Calculated properties

PBEsol predicts that α-HGaO2 [Pnma] has a lattice constant a of 9.800 Å, a lattice constant b of 2.975 Å, a lattice constant c of 4.472 Å, a density of 5.232 g/cm³, a mean distance to the nearest neighbour of 1.387 Å and a shortest distance between two atoms of 1.043 Å. Measurements on it find a = 9.779, b = 2.966, c = 4.516 Å (diffraction, on the paper's own axes) and a density of 5.23 g/cm³ (orthorhombic, 298 K).